Calculated properties

- CV2 (P-3m1): MACE-MPA-0 (machine-learned potential) (remark: without LO-TO splitting) top optical phonon 558 cm⁻¹
- TaNbAs4 (Cm), +3% strain along [001], no Poisson relaxation: PBEsol lowest optical phonon at the zone centre (negative if imaginary) 120.8 cm⁻¹
- body-centered cubic K, (001) biaxial strain, ε = -2%: r2SCAN volume 75.7 Å³ per atom [measured: unstrained K (Im-3m): volume = 71.77 Å³/atom (66 K, diffraction)]
- In7AlSb8 (F-43m): HSE06 energy of formation -0.23 eV per atom